## half-Heusler MgPtSb
GGA-PBEsol results
magnetic moment per atom: 0.0 μB per atom

## GeS2 [P42/nmc]
an independent-particle absorption spectrum (r²SCAN+rVV10, shifted to HSE06's gap) results
Δn at 589 nm: 0.014
refractive index at 589 nm: 2.54
calculated offset of the absorption edge above Eg: 0.33 eV
experiment: GeS2 (amorphous): refractive index 2.2 (at 589 nm)

## LaSnI5 [Cmcm]
r2SCAN meta-GGA results
r2SCAN high-frequency relative permittivity: 5.55

## NiAs-type PtSn
r2SCAN meta-GGA results
atomic volume: 20 Å³/atom
experiment: volume 19.78 Å³/atom (diffraction)